First-principles data

BEEF-vdW predicts that Na$_{2}$ZnGe$_{2}$S$_{6}$ (Cc) has an atomic volume of 24.4 Å³ per atom. Experiment gives it a volume of 22.68 Å³/atom (293 K, diffraction).
optB88-vdW predicts that Heusler Fe$_{2}$VSn has a length of lattice vector a of 6.002 angstrom. In the lab, it shows a = 5.959 Å (diffraction).
DFT-r2SCAN predicts that cubic Sb$_{2}$O$_{3}$ has a cohesion energy of 4.10 eV atom⁻¹. In the lab, Sb2O3 (phase not stated) shows a cohesive energy of 4.14 eV per atom (heats of formation).
SCAN gives dolomite CaMg(CO$_{3}$)$_{2}$ a calculated VBM–CBM gap of 5.87 eV.
rev-vdW-DF2 gives NaCl a single-crystal elastic constant C33 of 57.4 GPa, a single-crystal elastic constant C44 of 12.7 GPa and a single-crystal elastic constant C66 of 12.7 GPa. Experimentally, it has a C44 of 12.68 GPa (300 K) and a C66 of 12.8 GPa (single crystal).
BEEF-vdW gives La$_{3}$Te$_{4}$ (I$\bar{4}$3d) a length of lattice vector a of 9.762 angstrom. Experimentally, it has a = 9.621 Å (Th3P4 type).
OFR2 gives YbTe (Fm$\bar{3}$m) an isotropic shear modulus of 32.6 GPa, a Young's modulus (isotropic average) of 77.2 GPa, an aggregate Poisson's ratio of 0.184, a single-crystal elastic constant C11 of 118 GPa, a single-crystal elastic constant C12 of 2.2 GPa and a single-crystal elastic constant C13 of 2.2 GPa.
vdW-DF-cx predicts that α-SnS (Pnma) has a length of lattice vector a of 11.142 angstrom, a unit-cell parameter b of 3.998 angstrom and a cell length c of 4.253 angstrom. Experiment gives it a = 11.19, b = 3.98, c = 4.33 Å (295 K, synchrotron powder XRD, on the paper's own axes).
DFT-r2SCAN predicts that rock-salt SrSe (Fm-3m) has a highest Γ phonon frequency (with NAC) of 202 cm⁻¹ and a zone-centre longitudinal optic mode frequency of 202 cm⁻¹. Experimentally, it has a zone-centre LO phonon of 201 cm⁻¹.
DFT-PBE gives Cs$_{3}$As (P6$_{3}$cm) an E$_{form}$ of -0.27 eV atom⁻¹.
DFT-HSE06 gives inverse spinel NiFe$_{2}$O$_{4}$ (Imma) a magnetization M of 0.29 μB per atom. In experiments on NiFe2O4 (inverse spinel, Fd-3m), the saturation moment per atom is 0.329 μB (extrapolated to 0 K).
revPBE+D3 gives YNiAl (P$\bar{6}$2m) a length of lattice vector a of 6.828 angstrom and a cell length c of 3.875 angstrom. When it is measured, a = 7.039 Å (single crystal, single-crystal X-ray diffraction).